With SCAN+rVV10, we obtain for CBr3F3Si (space group C2/m) (keeping the CCl3F3Si lattice) a theoretical band gap of 5.02 eV.
Calculations on CsRb3Cu2Sn2 (space group Pm) (+0.5% biaxial strain parallel to (010)) with hybrid DFT (HSE06) yield a theoretical band gap of 0.00 eV.
With SCAN, we obtain for CS14 (space group R-3m) (1.5 GPa) a theoretical band gap of 2.71 eV.
With v2-sregTM, we obtain for CrV2MoN4 (space group P-3m1) (P-3m1 order with 9% unlike pairs) a theoretical band gap of 0.00 eV.
Calculations on Rb2MnFeC6N6 (space group Fm-3m) (+1% uniaxial deformation along [111], cell otherwise fixed) with r²SCAN-L yield a theoretical band gap of 0.00 eV.
With M06-SX, we obtain for Sc2H2FBr3 (space group P3m1) (applied [11-20]–[0001] shear of +2.25%) a theoretical band gap of 4.43 eV.
Calculations on Pb2Sb2S3Po2 (space group P-3m1) with r²SCAN+rVV10 yield a theoretical band gap of 0.17 eV.
Calculations on BaCu2As2 (space group P4/nmm) with r²SCAN-L yield a theoretical band gap of 0.00 eV.
Calculations on Re3S3Se2Te (space group P3m1) with DFT (LDA) yield a theoretical band gap of 0.00 eV.
Calculations on La2PdMgSb2O2 (space group P-4m2) with hybrid DFT (HSE06) yield a theoretical band gap of 0.00 eV.
With hybrid DFT (HSE06), we obtain for Ca7Bi3O2 (space group I4/mmm) (+2.4% biaxial strain parallel to (001)) a theoretical band gap of 0.00 eV.
Calculations on SrPdF6 (space group R-3m) with r²SCAN0 yield a theoretical band gap of 5.22 eV.
With LAK, we obtain for SbGa2NAs2 (space group Imm2) a theoretical band gap of 0.00 eV.
In experiments on H2NiO2 (P-3m1), the band gap is 3.5 eV (powder, UV-Vis diffuse reflectance edge). Calculations on H2NiO2 (space group P-3m1) with r²SCAN+rVV10 yield a theoretical band gap of 2.54 eV.
With HISS, we obtain for Sr5Ag (space group P4/mmm) (+2% biaxial strain parallel to (100)) a theoretical band gap of 0.00 eV.
Calculations on RbLaV2O6 (space group Fm-3m) with hybrid DFT (HSE06) yield a theoretical band gap of 0.00 eV.